Simulation summary

When tetragonal NaBiTi2O6 (P4mm, #99) (biaxial ε_∥ = +1%, (001) plane) is calculated with DFT-r2SCAN (remark: doubtful), the m_e* is 0.86 m₀. We ran DFT-PBE on ScAlN2 (P4/mmm) (remark: doubtful) and found that its ε(0) is 85.6. When ZrSn3C4 (P-43m) (+0.5% uniaxial strain along [001]) is calculated with DFT-PBEsol, the lowest q = 0 optical phonon frequency ν_opt (minus sign if imaginary) is 125.2 cm^-1 and the relative permittivity ε_r (electronic contribution, averaged over directions) is 11.17. We ran PET-OMat-S (machine-learned potential) on tetragonal TaTiCo6 (P4/mmm, #123) and found that its G_VRH is 105.7 GPa, its E_Hill is 271.4 GPa, its C11 is 287.0 GPa, its C12 is 171.5 GPa, its C13 is 170.4 GPa and its C33 is 285.2 GPa. When MoSeTe (P63mc) is calculated with DFT-PBE (remark: doubtful: it includes the strain energy of another functional's geometry), the heat of formation is -0.39 eV/atom. When orthorhombic TaWN2 (Pmm2, #25) (biaxial ε_∥ = +1%, (010) plane) is calculated with DFT-r2SCAN, the density of states within about 0.2 eV of the Fermi energy is 0.386 states/eV per atom, the mean magnitude of the group velocity on the Fermi surface is 5.120 10⁵ m/s, the E_strain is 5.352 meV atom⁻¹ and the direction-averaged in-plane stress σ_ip (positive for tension) is 8.231 GPa. We ran DFT-r2SCAN on tetragonal LaLuAl2O6 (P4/mmm, #123) (at p = 5 GPa) and found that its volume change is -2.141 %. When orthorhombic SiO2 (Ima2, #46) (biaxial ε_∥ = +0.5%, (001) plane) is calculated with PET-OMat-S (machine-learned potential), the mean atomic volume is 18.6 Å³/atom. Experiment gives unstrained SiO2 (P3221) a volume of 12.58 Å³/atom (298 K, diffraction). When orthorhombic Ti4Si3Ge (Cmmm, #65) is calculated with DFT-r2SCAN (remark: doubtful: it includes the strain energy of another functional's geometry), the configurational energy (Fmmm ordering taken as zero) is -8.027 meV atom⁻¹. We ran GLLB-SC on ScTaO4 (I-4m2) (-3% uniaxial strain along [100]) (remark: doubtful) and found that its m_e* is 0.66 m₀. When orthorhombic InNa3O2 (Pmmm, #47) is calculated with DFT (LDA), the mean atomic volume is 16.2 Å³/atom. We ran DFT-HSE06 on rhombohedral Li7Au2N3 (R-3m, #166) and found that its computed direct band gap is 1.562 eV. We ran DFT-r2SCAN on trigonal ScBP2 (P3m1, #156) and found that its mean atomic volume is 16.1 Å³/atom. When orthorhombic BaSrRu2O6 (Amm2, #38) (biaxial ε_∥ = +0.5%, (010) plane) is calculated with DFT-PBE, the density of states within about 0.2 eV of the Fermi energy is 0.680 states/eV per atom, the E_strain is 0.747 meV atom⁻¹ and the direction-averaged in-plane stress σ_ip (positive for tension) is 1.675 GPa. We ran DFT-PBE on tetragonal NbZrCrN3 (I4mm, #107) (biaxial ε_∥ = -0.5%, (001) plane) and found that its mean atomic volume is 10.8 Å³/atom. When monoclinic W4S3Se5 (Cm, #8) (under uniaxial strain of +1.5% in the [010] direction) is calculated with PBE+D3(BJ), the maximum first-shell Se–neighbour separation r_max is 2.541 Å and the ⟨ε_⊥⟩ is -0.262 %.